Computed values

GGA-PBEsol run on cubic Ca2TiMnO6 (Fm-3m) (remark: not the ground state) finished: magnetization M = 0.3 Bohr magnetons per atom
DFT-LDA run on gamma′-Ni3Al (Pm-3m) (remark: doubtful: the smearing may have much effect on the result) finished: magnetization M = 0.0 Bohr magnetons per atom; vs expt.: saturation moment per atom = 0.0575 μB (L12)
GGA-PBE run on MnBiGaTe4, 2D sheet, lattice fixed to that of MnBiInTe4 finished: magnetization M = 0.7 Bohr magnetons per atom
GGA-PBEsol run on rhombohedral TaNb2MoCo8 (R3m), -1% equibiaxial strain in (0001) (remark: doubtful) finished: magnetization M = 0.0 Bohr magnetons per atom
GGA-PBE run on tetragonal Li2VSe2 (P-4m2), P-4m2 ordering, 67% unlike pairs finished: magnetization M = 0.6 Bohr magnetons per atom
LDA (VWN) run on bcc Fe (Im-3m) finished: magnetization M = 2.1 Bohr magnetons per atom; vs expt.: saturation moment per atom = 2.2 μB (bcc)
r²SCAN run on C14 ScFe2 (P6_3/mmc) finished: magnetization M = 1.1 Bohr magnetons per atom; vs expt.: net moment = 0.967 μB/atom (at 4.2 K, by magnetometry)
rSCAN run on tetragonal La2RuAlO6 (P4/mmm) (remark: doubtful) finished: magnetization M = 0.1 Bohr magnetons per atom
PW91 run on trigonal VHfTaS6 (P3m1), [1-100] axis strained uniaxially by +2% finished: magnetization M = 0.1 Bohr magnetons per atom
DFT-LDA run on orthorhombic AuMn2NiO4 (Pmmm) finished: magnetization M = 1.1 Bohr magnetons per atom
r²SCAN run on monoclinic MnFeGe2 (P2_1), [100] axis strained uniaxially by +1.6% finished: magnetization M = 1.1 Bohr magnetons per atom
GGA-PBEsol run on tetragonal TiCo2Al (P4/mmm), +2% equibiaxial strain in (001) finished: magnetization M = 0.0 Bohr magnetons per atom; vs expt.: unstrained TiCo2Al (L2_1, Fm-3m): saturation moment per atom = 0.177 μB
GGA-PBEsol run on hexagonal WVS2Se2 (P-6m2) finished: magnetization M = 0.1 Bohr magnetons per atom
GGA-PBEsol run on HfMoV2O8 (P2) finished: magnetization M = 0.3 Bohr magnetons per atom
DFT-LDA run on L12 Fe3Ge finished: magnetization M = 1.4 Bohr magnetons per atom; vs expt.: saturation moment per atom = 1.65 μB (cubic L1_2 (ε1), 0 K)
GGA-PBE run on tetragonal VZrC2 (P4/mmm), lattice fixed to that of HfZrC2 finished: magnetization M = 0.1 Bohr magnetons per atom
GGA-PBE run on cubic La4CoCd (F-43m) finished: magnetization M = 0.0 Bohr magnetons per atom
r²SCAN run on rhombohedral CrNbN2 (R-3m) finished: magnetization M = 0.5 Bohr magnetons per atom
LDA+U run on MnNiF4 (Cmmm) (remark: not the ground state) finished: magnetization M = 1.2 Bohr magnetons per atom
r²SCAN run on orthorhombic Ba3MnNbO7 (Aea2) finished: magnetization M = 0.3 Bohr magnetons per atom
PBE+U run on Na5Mn7O16 (P2/m) finished: magnetization M = 0.8 Bohr magnetons per atom
GGA-PBE run on Mn2GaAlGe2 (P4mm) finished: magnetization M = 0.6 Bohr magnetons per atom
GGA-PBE run on monoclinic FeNi4 (C2/m) finished: magnetization M = 1.0 Bohr magnetons per atom; vs expt.: Fe0.2Ni0.8 (alloy, Fm-3m): saturation moment per atom = 1.06 μB (magnetization below 5 K)
GGA-PBEsol run on tetragonal Fe3CoNi2 (P4/mmm), +2% biaxial strain parallel to (001), zero out-of-plane strain finished: magnetization M = 1.8 Bohr magnetons per atom